When Cd6S3Se2Te (C2/m, #12) is calculated with SCAN, the density of states within about 0.4 eV of the Fermi level is 0.130 states/eV per atom.
When Ge2LaSi3 (Imm2, #44) is calculated with SOGGA11, the density of states within about 0.4 eV of the Fermi level is 0.434 states/eV per atom.
When Cu5Nb6Rh (C2/m, #12) is calculated with r²SCAN, the density of states within about 0.4 eV of the Fermi level is 0.724 states/eV per atom, the highest zone-centre vibration of the computed cell is 278.7 cm⁻¹ and the energy of mixing from NbRh and NbCu in the P2/m structure is -4.658 meV/atom.
We ran LDA on Pb3Si3Sn2 (Amm2, #38) and found that its density of states within about 0.4 eV of the Fermi level is 0.141 states/eV per atom, its shear modulus (Hill average) is 27.73 GPa, its Young's modulus (Hill average) is 70.50 GPa, its highest zone-centre vibration of the computed cell is 386.7 cm⁻¹, its Poisson's ratio (Hill average) is 0.271 and its longitudinal speed of sound in a polycrystal is 3.603 km/s.
We ran r²SCAN on Al3Ga2Zr (P-4m2, #115) and found that its density of states within about 0.4 eV of the Fermi level is 0.365 states/eV per atom and its highest zone-centre vibration of the computed cell is 331.5 cm⁻¹.
Measurements on unstrained Mn3N2 (I4/mmm) find an ordered moment of 3.4 μB (for Mn, 11 K, neutron powder diffraction). When eta-Mn3N2 (I4/mmm) (-1.6% uniaxial strain along [001]) is calculated with r²SCAN, the density of states within about 0.4 eV of the Fermi level is 0.307 states/eV per atom, the highest zone-centre vibration of the computed cell is 677.2 cm⁻¹ and the largest spin moment on one atom is 3.510 μB.
When CdMgSc8Zr2 (I4/mmm, #139) (+1.6% equibiaxial strain in (110)) is calculated with SCAN+rVV10, the density of states within about 0.4 eV of the Fermi level is 1.367 states/eV per atom.
When La6O4PbSn (Cmmm, #65) is calculated with HSE, the density of states within about 0.4 eV of the Fermi level is 0.312 states/eV per atom and the highest zone-centre vibration of the computed cell is 376.5 cm⁻¹.
We ran HSE on GeLa4Ru4Si3 (I4mm, #107) (under an applied pressure of 1.5 GPa) and found that its density of states within about 0.4 eV of the Fermi level is 0.550 states/eV per atom.
When Mg3Cu6Al2Ga (C2/m) is calculated with r²SCAN, the density of states within about 0.4 eV of the Fermi level is 0.232 states/eV per atom, the shear modulus (Hill average) is 49.73 GPa, the Young's modulus (Hill average) is 128.3 GPa, the highest zone-centre vibration of the computed cell is 330.5 cm⁻¹, the energy of mixing from MgCu2Ga and MgCu2Al in the P4/mmm structure is 5.587 meV/atom and the Poisson's ratio (Hill average) is 0.290.
We ran vdW-DF-cx on As4Be2Ca3Cu2 (P-3m1, #164) and found that its density of states within about 0.4 eV of the Fermi level is 0.154 states/eV per atom.
Experimentally, Co2B (I4/mcm) has an ordered moment of 0.81 μB (single crystal, for Co, magnetometry). We ran GGA-PBEsol on dicobalt boride (I4/mcm, #140) and found that its density of states within about 0.4 eV of the Fermi level is 1.061 states/eV per atom, its spin polarisation near the Fermi level is -47.30 %, its highest zone-centre vibration of the computed cell is 526.3 cm⁻¹ and its largest spin moment on one atom is 0.950 μB.
We ran HSE on HfMnTi4 (P-1, #2) and found that its density of states within about 0.4 eV of the Fermi level is 0.512 states/eV per atom.
We ran vdW-DF-cx on Cu4SnPbTe6 (Cm) and found that its density of states within about 0.4 eV of the Fermi level is 0.389 states/eV per atom.
We ran r²SCAN on Cd3Mn3S2Se4 (P-3m1) (remark: not the ground state) and found that its density of states within about 0.4 eV of the Fermi level is 0.112 states/eV per atom, its spin polarisation near the Fermi level is 76.36 %, its shear modulus (Hill average) is 36.33 GPa, its Young's modulus (Hill average) is 94.04 GPa, its elastic constant C11 is 123.7 GPa and its elastic constant C12 is 51.46 GPa.
When C6NbSi5 (P3m1, #156) is calculated with mTASK, the density of states within about 0.4 eV of the Fermi level is 0.182 states/eV per atom.
We ran r²SCAN on Ca2CdPd2 (C2/m) and found that its density of states within about 0.4 eV of the Fermi level is 0.409 states/eV per atom and its highest zone-centre vibration of the computed cell is 208.7 cm⁻¹.
We ran r2SCAN+rVV10 on MgPbGeO4 (Pmc21) and found that its density of states within about 0.4 eV of the Fermi level is 0.103 states/eV per atom.
We ran LDA on Cu3Ir2 (C2/m, #12) and found that its density of states within about 0.4 eV of the Fermi level is 0.618 states/eV per atom.
When Ba3S7Ti2 (I4/mmm, #139) is calculated with revTPSS, the density of states within about 0.4 eV of the Fermi level is 0.239 states/eV per atom.
We ran TASK on Cd2SnPbSb4 (I-4) and found that its density of states within about 0.4 eV of the Fermi level is 0.069 states/eV per atom.
When LuP3YZr (Cmcm, #63) is calculated with GGA-PBEsol (remark: doubtful: it relaxed to a cell whose proportions differ from the given one's by over 8%), the density of states within about 0.4 eV of the Fermi level is 0.267 states/eV per atom, the shear modulus (Hill average) is 74.86 GPa, the Young's modulus (Hill average) is 183.2 GPa, the highest zone-centre vibration of the computed cell is 342.9 cm⁻¹, the energy of mixing from Y2ZrP3 and Lu2ZrP3 in the I4/mmm structure is 3.854 meV/atom and the Poisson's ratio (Hill average) is 0.224.
When MoNbS2Se2 (Amm2, #38) is calculated with LDA, the density of states within about 0.4 eV of the Fermi level is 0.484 states/eV per atom.
When Ag8Au2InSb (C2/m, #12) (under an applied pressure of 2.5 GPa) is calculated with GGA-PBEsol (remark: doubtful), the density of states within about 0.4 eV of the Fermi level is 0.243 states/eV per atom.